A Si atom occupying a Sb lattice site (Si_Sb) (site 1 of 4) in InAl3Sb4 in R3m (6.25% Si doping) was studied in r²SCAN, where its lattice parameter a equals 4.404 Å, its lattice parameter c equals 43.41 Å, its average distance from the impurity site to the 4 nearest atoms equals 2.544 Å and its relative variation of the volume per atom equals -1.667 %.
Within r²SCAN, Zn8S3Se4Te in P3m1 is found to have a lattice parameter a of 3.971 Å and a lattice parameter c of 26.02 Å.
La8IrPt5 in I-4 was studied in r²SCAN, where its lattice parameter a equals 9.092 Å and its lattice parameter c equals 9.204 Å.
Se substituting for Te (next to 3 Sc) in BaScCuTe3 in P21/m (1 in 18) was studied in r²SCAN, where its lattice parameter a equals 9.068 Å, its b-axis lattice constant equals 4.312 Å, its lattice parameter c equals 9.757 Å, its average distance from the impurity site to the 3 nearest atoms equals 2.779 Å and its relative variation of the volume per atom equals -1.212 %.
An Ir atom occupying a Se lattice site (Ir_Se) (site 1 of 2) in gamma-InSe in R3m (25% Ir doping) was studied in r2SCAN+D3(BJ), where its lattice parameter a equals 4.009 Å, its lattice parameter c equals 23.04 Å, its average distance from the impurity site to the 3 nearest atoms equals 2.467 Å and its relative variation of the volume per atom equals -9.576 %.
Within r²SCAN, Cd3Zn2S2Te3 in Imm2 is found to have a lattice parameter a of 4.322 Å, a b-axis lattice constant of 4.324 Å and a lattice parameter c of 30.26 Å.
Mg2HfIn in P4/mmm was studied in r²SCAN, where its lattice parameter a equals 4.321 Å and its lattice parameter c equals 4.505 Å.
Within r²SCAN, Ca3Zn2As4 in C2/m is found to have a lattice parameter a of 15.43 Å, a b-axis lattice constant of 4.169 Å, a lattice parameter c of 6.751 Å, a density ρ of 4.575 g/cm³, an average nearest-neighbour interatomic distance of 2.682 Å and a lattice parameter β (conventional cell) of 113.0 degrees.
Within r²SCAN, Ni2AuInSb in P3m1 is found to have a lattice parameter a of 4.246 Å and a lattice parameter c of 5.440 Å.
Experiment gives Ca2CrN3 (P-1) a = 5.556, b = 5.72, c = 6.328 Å (single crystal, 173 K, single-crystal X-ray diffraction, on the paper's own axes). Ca2CrN3 in P-1 was studied in HSE06, where its lattice parameter a equals 5.541 Å, its b-axis lattice constant equals 5.689 Å, its lattice parameter c equals 6.290 Å, its density ρ equals 3.563 g/cm³, its average nearest-neighbour interatomic distance equals 1.957 Å and its shortest nearest-neighbor distance equals 1.671 Å.
An As atom occupying a Ge lattice site (As_Ge) in CaPtGeSi2 in I4mm (substituted fraction x = 1/9) was studied in r²SCAN, where its lattice parameter a equals 4.288 Å, its lattice parameter c equals 9.994 Å, its average distance from the impurity site to the 5 nearest atoms equals 2.604 Å and its relative variation of the volume per atom equals 0.168 %.
Within r²SCAN, As substituting for Sn in SrSn2 in P-3m1 (1 in 18) is found to have a lattice parameter a of 4.581 Å, a lattice parameter c of 5.422 Å, an average distance from the impurity site to the 3 nearest atoms of 2.834 Å and a relative variation of the volume per atom of -0.770 %.
Within r²SCAN, Y3PdIn2Al3 in P-62m is found to have a lattice parameter a of 7.169 Å, a lattice parameter c of 4.431 Å, a density ρ of 5.758 g/cm³, an average nearest-neighbour interatomic distance of 2.823 Å and a shortest nearest-neighbor distance of 2.743 Å.
Within r²SCAN, an Ag atom occupying a Ti lattice site (Ag_Ti) (3-fold site) in epsilon-TiO (substituted fraction x = 1/18) is found to have a lattice parameter a of 5.016 Å, a lattice parameter c of 2.865 Å, an average distance from the impurity site to the 3 nearest atoms of 2.230 Å and a relative variation of the volume per atom of 1.435 %.
Within HSE06, BeTl2GeTe4 in I-42m is found to have a lattice parameter a of 8.543 Å, a lattice parameter c of 6.661 Å, a density ρ of 6.838 g/cm³, an average nearest-neighbour interatomic distance of 2.718 Å and a shortest nearest-neighbor distance of 2.497 Å.
A Pb atom occupying a Sn lattice site (Pb_Sn) in Mg2SnSiP4 in I-4 (substituted fraction x = 1/8) was studied in HSE06, where its lattice parameter a equals 5.799 Å, its lattice parameter c equals 10.89 Å, its average distance from the impurity site to the 4 nearest atoms equals 2.586 Å and its relative variation of the volume per atom equals 0.325 %.
When CePdGa6 (P4/mmm) is measured, a = 4.345, c = 7.917 Å (layered tetragonal, single crystal X-ray diffraction). CePdGa6 in P4/mmm was studied in PBEsol, where its lattice parameter a equals 4.313 Å and its lattice parameter c equals 7.788 Å.
AlB2P2As in P21 was studied in r²SCAN, where its lattice parameter a equals 3.440 Å, its b-axis lattice constant equals 5.705 Å and its lattice parameter c equals 9.381 Å.
An O atom occupying a N lattice site (O_N) (site 3 of 3) in TaNbCN in P3m1 (substituted fraction x = 1/12) was studied in r²SCAN, where its lattice parameter a equals 3.023 Å, its lattice parameter c equals 16.52 Å, its average distance from the impurity site to the 6 nearest atoms equals 2.276 Å and its relative variation of the volume per atom equals 0.153 %.
Bi substituting for Po in Cs2PoCl2Br4 in I4/mmm (1 in 4) was studied in HSE06, where its lattice parameter a equals 7.878 Å, its lattice parameter c equals 11.22 Å, its average distance from the impurity site to the 6 nearest atoms equals 2.710 Å and its relative variation of the volume per atom equals -0.294 %.
Experimentally, As2Te3 (C2/m) has a = 14.4 Å (300 K, on the paper's own axes). monoclinic As2Te3 was studied in r2SCAN+rVV10, where its lattice parameter a equals 14.67 Å, its b-axis lattice constant equals 4.025 Å and its lattice parameter c equals 10.01 Å.
Ba3CaNi in R-3m was studied in PBEsol, where its lattice parameter a equals 8.556 Å and its lattice parameter c equals 10.44 Å.
Within r²SCAN, a Ga atom occupying an Al lattice site (Ga_Al) in La3Al2 in P4/mbm (25% Ga doping) is found to have a lattice parameter a of 8.100 Å, a lattice parameter c of 4.740 Å and a relative variation of the volume per atom of -1.418 %.
Within r²SCAN, a P atom occupying an O lattice site (P_O) (next to 1 Ti) in K2Ti2O5 in C2/m (substituted fraction x = 1/20) is found to have a lattice parameter a of 11.38 Å, a b-axis lattice constant of 3.758 Å, a lattice parameter c of 6.940 Å, a ⟨dNN⟩ at the dopant site of 2.304 Å and a relative variation of the volume per atom of 4.643 %.
Ge7Si3C6 in Cm was studied in r²SCAN, where its lattice parameter a equals 15.07 Å, its b-axis lattice constant equals 3.378 Å, its lattice parameter c equals 11.12 Å and its lattice parameter β (conventional cell) equals 128.2 degrees.
Within PBEsol, a (101) film of BaRu2As2 (about 8 Å thick (on the ordered crystal's own axes)) is found to have a lattice parameter a of 4.151 Å, a b-axis lattice constant of 12.78 Å, an average nearest-neighbour interatomic distance of 2.587 Å and a height difference Δz between the highest and lowest atoms of 6.653 Å.
Within r²SCAN, a vanadium atom occupying a Hf lattice site in Ba3Hf2O7 in I4/mmm (substituted fraction x = 1/4) is found to have a lattice parameter a of 4.129 Å, a lattice parameter c of 21.53 Å, an average distance from the impurity site to the 6 nearest atoms of 1.986 Å and a relative variation of the volume per atom of -2.623 %.
A Zn atom occupying an Al lattice site (Zn_Al) in MgAl2O4 in Cmcm (substituted fraction x = 1/20) was studied in HSE06, where its lattice parameter a equals 2.783 Å, its b-axis lattice constant equals 9.202 Å, its lattice parameter c equals 9.365 Å, its average distance from the impurity site to the 6 nearest atoms equals 2.048 Å and its relative variation of the volume per atom equals 0.921 %.
A Mn atom occupying a Ta lattice site (Mn_Ta) in D022 TaAl3 (11.1% Mn doping) was studied in r²SCAN, where its lattice parameter a equals 3.835 Å, its lattice parameter c equals 8.460 Å, its average distance from the impurity site to the 12 nearest atoms equals 2.779 Å and its relative variation of the volume per atom equals -0.579 %.
A N atom occupying a Ge lattice site (N_Ge) (site 2 of 5) in Ge5Si in P21 (substituted fraction x = 1/20) was studied in r²SCAN, where its lattice parameter a equals 3.957 Å, its b-axis lattice constant equals 6.438 Å, its lattice parameter c equals 10.37 Å, its average distance from the impurity site to the 4 nearest atoms equals 2.192 Å and its relative variation of the volume per atom equals -3.491 %.
Within HSE06, CdZn3Te4 in R3m is found to have a lattice parameter a of 4.414 Å, a lattice parameter c of 43.45 Å, a density ρ of 5.565 g/cm³, an average nearest-neighbour interatomic distance of 2.679 Å and a shortest nearest-neighbor distance of 2.656 Å.
Sb substituting for Ge (site 2 of 2) in Co2Ge3O8 in C2/m (1 in 6) was studied in r²SCAN, where its lattice parameter a equals 9.740 Å, its b-axis lattice constant equals 5.824 Å, its lattice parameter c equals 4.965 Å, its average distance from the impurity site to the 6 nearest atoms equals 2.004 Å and its relative variation of the volume per atom equals 3.124 %.